First-principles data

* monoclinic ordered Ga₀.₈₇₅Al₀.₁₂₅N (space group Cm), at 6 GPa: DFT-r2SCAN a-axis length 21.19 angstrom, lattice parameter b 3.148 angstrom, c 5.452 angstrom, crystal density 5.924 g/cm³, mean nearest-neighbour distance 1.915 angstrom, minimum first-shell distance around Al 1.878 angstrom
* monoclinic MgAu₂Zn₆ (space group C2/m): DFT-r2SCAN a-axis length 8.156 angstrom, lattice parameter b 4.327 angstrom, c 8.367 angstrom, crystal density 9.339 g/cm³, mean nearest-neighbour distance 2.625 angstrom, conventional unit cell angle β 102.5 °
* tetragonal Ta₈W (space group I4/mmm): DFT-r2SCAN a-axis length 9.892 angstrom, c 3.281 angstrom, crystal density 16.88 g/cm³, mean nearest-neighbour distance 2.822 angstrom, minimum first-shell distance around Ta 2.810 angstrom, maximum distance from Ta to its first-shell neighbors 3.332 angstrom
* paramontroseite VO₂, -0.8% biaxial strain in the (010) plane: DFT-r2SCAN a-axis length 9.207 angstrom, lattice parameter b 2.839 angstrom, c 4.769 angstrom, crystal density 4.419 g/cm³, mean nearest-neighbour distance 1.840 angstrom, minimum first-shell distance around O 1.826 angstrom [measured: VO2 (Pnma): a = 9.446 Å (quoted from Muller and Joubert, on the paper's own axes); unstrained VO2 (paramontroseite, orthorhombic, Pnma): density = 4 g/cm³]